{"compound": "Cu₄SnPbS₄Se₂", "space_group": "Cm, monoclinic", "system": "in the Cu₄PbGeS₄Se₂ lattice", "method": "r²SCAN", "electronic density of states near the Fermi level (within about 0.4 eV) [states/eV per atom]": 0.332}
{"compound": "platinum tin molybdenum selenide (PtSnMoSe₆)", "space_group": "P3m1, trigonal", "method": "HSE06", "electronic density of states near the Fermi level (within about 0.2 eV) [states/eV per atom]": 0.073}
{"compound": "Nb₅Ru intermetallic", "space_group": "P4/mmm, tetragonal", "method": "SevenNet-0 (machine-learned potential)", "enthalpy of formation [eV/atom]": -0.09}
{"compound": "lanthanum gallium oxide (La₂GaO₂)", "space_group": "I4/mmm, tetragonal", "method": "LDA", "atomic volume [Å^3/atom]": 21.0}
{"compound": "gold tantalum niobium antimonide (AuTaNbSb₃)", "space_group": "I2₁2₁2₁, orthorhombic", "method": "LDA", "electronic density of states near the Fermi level (within about 0.4 eV) [states/eV per atom]": 0.534}
{"compound": "ZrPd3Si5", "space_group": "Imm2", "method": "mBEEF", "electronic density of states near the Fermi level (within about 0.2 eV) [states/eV per atom]": 0.315}
{"compound": "Ag₆ZnGa intermetallic", "space_group": "P4/mmm, tetragonal", "method": "PBEsol", "atomic volume [Å^3/atom]": 16.2}
{"compound": "CsK2MnS4", "space_group": "I-42m", "method": "r²SCAN", "remark": "doubtful", "hole effective mass mh* harmonically averaged over directions [m_0]": 2.629}
{"compound": "Sc₃In₃Sb₂Te₄", "space_group": "P-1, triclinic", "method": "TM", "electronic density of states near the Fermi level (within about 0.4 eV) [states/eV per atom]": 0.310}
{"compound": "RuPt₃ intermetallic", "space_group": "Pm-3m, cubic", "method": "r²SCAN", "bulk modulus K [GPa]": 288}
{"compound": "ordered Cs₁.₅Rb₀.₅Se", "space_group": "Ibam, orthorhombic", "method": "HSE06", "energy per atom referenced to the P-4m2 atomic arrangement [meV per atom]": -2.755}
{"compound": "BaSrTi2O6", "space_group": "Pmm2", "method": "HSE06", "remark": "without LO-TO splitting", "ω_max(Γ) [1/cm]": 803}
{"compound": "Ru₃PtNiAl₅ intermetallic", "space_group": "P4mm, tetragonal", "method": "HSEsol+SOC", "calculated band-gap energy [eV]": 0.00}
{"compound": "In2Al5P3Sb4", "space_group": "R3m", "method": "LDA", "calculated band-gap energy [eV]": 0.00}
{"compound": "lead nickel oxide (Pb₃Ni₂O₅)", "space_group": "Cmmm, orthorhombic", "method": "r²SCAN", "enthalpy of formation [eV/atom]": -0.99}
{"compound": "rubidium nickel chloride (Rb₂NiCl₅)", "space_group": "I4mm, tetragonal", "method": "MACE-MPA-0 (machine-learned potential)", "Voigt–Reuss–Hill shear modulus [GPa]": 7.28, "aggregate Young's modulus Y (VRH) [GPa]": 18.40, "elastic tensor component C11 [GPa]": 22.92, "elastic tensor component C12 [GPa]": 7.69, "elastic tensor component C13 [GPa]": 9.07, "elastic tensor component C33 [GPa]": 19.58}
{"compound": "CaPdPO₆", "space_group": "P312, trigonal", "system": "-3.6% (0001) biaxial strain", "method": "HISS", "calculated band-gap energy [eV]": 0.00}
{"compound": "Pt₂NiSn intermetallic", "space_group": "P4/mmm, tetragonal", "method": "MS1", "calculated band-gap energy [eV]": 0.00}
{"compound": "silver copper sulfide (AgCuS)", "space_group": "Cmcm, orthorhombic", "system": "-3% (001) biaxial strain", "method": "mBJ", "calculated band-gap energy [eV]": 0.42, "experiment": "unstrained AgCuS (room-temperature orthorhombic (beta), Cmc21): band gap 1.25 eV (powder, 300 K, diffuse reflectance)"}
{"compound": "lanthanum nickel vanadium oxide (La₂NiVO₆)", "space_group": "R-3, rhombohedral", "system": "at 3 GPa", "method": "r²SCAN", "remark": "doubtful: the run may have ended in a false, metastable or unconverged electronic or spin state", "electronic density of states near the Fermi level (within about 0.2 eV) [states/eV per atom]": 0.467, "spin polarization around the Fermi energy [%]": -100}
{"compound": "cesium scandium bromide (Cs₂ScBr₅)", "space_group": "P4/mmm, tetragonal", "method": "MS0", "calculated band-gap energy [eV]": 3.39}
{"compound": "Ru₇Cu intermetallic", "space_group": "Fm-3m, cubic", "method": "MACE-MPA-0 (machine-learned potential)", "lowest optical phonon frequency at Γ (imaginary shown as negative) [1/cm]": 44.13}
{"compound": "lead mercury zinc telluride (PbHgZn₂Te₄)", "space_group": "P3m1, trigonal", "method": "HSE06", "enthalpy of formation [eV/atom]": -0.40}
{"compound": "chalcopyrite AgAlSe₂", "system": "+1% (001) biaxial strain", "method": "SevenNet-l3i5 (machine-learned potential)", "strain energy per atom [meV per atom]": 0.741, "mean in-plane stress (negative in compression) [GPa]": 0.468}